| Compound | Symmetry | System | Theory | Remark | Result | observed |
|---|---|---|---|---|---|---|
| WTiNaO4 | P3m1, no. 156 | - | PBE+D3(BJ) | - | formation energy -2.1 eV atom⁻¹ | - |
| Hg3SeTe2 | P3m1 | neutral H interstitial, 24-atom cell | DFT-LDA | - | calculated HOMO-LUMO gap 0.000 eV | - |
| Ga4InPSb4 | Cm, no. 8 | - | SevenNet-0 (machine-learned potential) | - | lowest zone-center optical phonon frequency (negative if imaginary) 40.41 1/cm | - |
| lacunar spinel Ta4GaSe8 | - | - | MACE-MPA-0 (machine-learned potential) | - | cell volume per atom 22 Å^3/atom | volume = 21.37 Å³/atom (293 K, diffraction) |
| HgCuBa2S4 | P4/mmm, no. 123 | substitutional Se impurity at the S site (5-fold site), 1 in 16 | revPBE | doubtful: it includes the strain energy of another functional's geometry | energy of substitution 0.0 eV | - |
| Mn | Fm-3m | neutral Mn vacancy, 27-atom cell | DFT (PBE) | doubtful | avg. 1NN radial relaxation around the defect (+ outward, − inward) 0.008 Å; maximum atomic displacement in the host lattice 0.014 Å | - |
| Ga3PAs2 (010) | Imm2, no. 44 | 11.8 Å film | DFT (PBEsol) | - | conduction band minimum below the vacuum level 4.1 eV | - |
| ordered Sn0.125Si0.875C | F-43m, no. 216 | - | DFT-LDA | - | VRH shear modulus G 168.8 GPa; Young's modulus (Voigt–Reuss–Hill average) 401.6 GPa; c11 370.2 GPa; c12 138.2 GPa; c44 217.1 GPa; highest phonon frequency at q = 0 for the cell used in the calculation 849.1 1/cm | - |
| orthorhombic TaLaO4 | - | substitutional Ru impurity at the Ta site, 1 in 4 | DFT (PBEsol) | - | cell spin magnetic moment 3.001 μ_B; maximum atom-resolved spin moment 1.846 μ_B | - |
| AlTa (010) | Cmmm, no. 65 | 14.8 Å film | DFT (PBE) | - | surface energy per unit area 2.0 J/m² | - |
| Na2Te | Pnma | (010) surface, 9.6 Å film | DFT (PBE) | - | surface energy per unit area 0.3 J/m² | - |
| Zr2HfSe6 | C2/m, no. 12 | 2D sheet, 2 layers | HSE06@PBE | - | calculated minimum direct band gap 1.334 eV | - |